Within optB86b-vdW, Ga6N5As [Cm] is found to have a mean density of states in a window of roughly ±0.4 eV centred on E_F of 0.043 states/eV per atom.
Within GGA-PBEsol, defect chalcopyrite mercury gallium selenide (ε_[001] = +0.75%, uniaxial) is found to have a lowest optical phonon frequency at Γ (imaginary shown as negative) of 49.57 1/cm.
ZnGeO₂ [#99] (same cell size and shape as SnGeO₂) was studied in GGA-PBE (remark: doubtful), where its hole effective mass (harmonic mean over directions) equals 1.050 m₀.
hexagonal zinc(II) sulfide (-3.6% (11-20) biaxial strain) was studied in PBE+D3, where its atomic volume equals 19 A^3/atom. In the lab, unstrained ZnS (P63mc) shows a volume of 19.81 Å³/atom (diffraction).
Within GGA-PBEsol, rhombohedral antimony [#166] (remark: doubtful) is found to have a mean density of states in a window of roughly ±0.4 eV centred on E_F of 0.185 states/eV per atom and an energy relative to the Pm-3m phase of -47.31 meV/atom.
Within GGA-PBEsol, Ca₂H₃AsO₆ [#189] is found to have an electron effective mass of 0.42 m₀.
ordered SnSe₀.₇₅S₀.₂₅ [#221] was studied in r²SCAN, where its atomic volume equals 26 A^3/atom.
Within r²SCAN, iron trigallide [#136] (+1.2% (001) biaxial strain) is found to have an atomic volume of 16 A^3/atom. Experiment gives unstrained FeGa3 (P42/mnm) a volume of 16.12 Å³/atom (diffraction).
ordered SnS₁.₇₅Te₀.₂₅ [#160] (-1% (0001) biaxial strain) was studied in SevenNet-l3i5 (machine-learned potential), where its ΔE vs. the undeformed cell equals 1.035 meV/atom and its mean in-plane normal stress in the tension-positive convention equals -0.650 GPa.
ordered Sr₀.₅Ca₀.₅RuO₃ [#121] (ε_[100] = +3%, uniaxial) was studied in LDA, where its calculated VBM–CBM gap equals 0.0 eV.
SiMoN2F4 [Amm2] was studied in GLLB-SC (remark: doubtful), where its electron effective mass equals 2.49 m₀.
Within MACE-MPA-0 (machine-learned potential), palladium nickel silicide (PdNi₂Si₃) [#99] is found to have an atomic volume of 12 A^3/atom.
ordered AlSb₀.₂₅P₀.₇₅ [#215] (same cell size and shape as Al₄AsP₃) was studied in GW (G₀W₀@PBE), where its calculated VBM–CBM gap equals 1.0 eV.
Within WC, Cs2LiGaH4F2 [C2/m] (+2% uniaxial strain along [001]) is found to have a calculated VBM–CBM gap of 2.3 eV.
Within rev-vdW-DF2, CdSn₂GeO₄ [#8] (same cell size and shape as MgSn₂GeO₄) is found to have an electron effective mass of 0.97 m₀.
W₂CO [#187] (P = 15 GPa) was studied in LAK, where its mean density of states in a window of roughly ±0.2 eV centred on E_F equals 0.446 states/eV per atom and its Fermi velocity averaged over the Fermi surface equals 6.199 10⁵ m/s.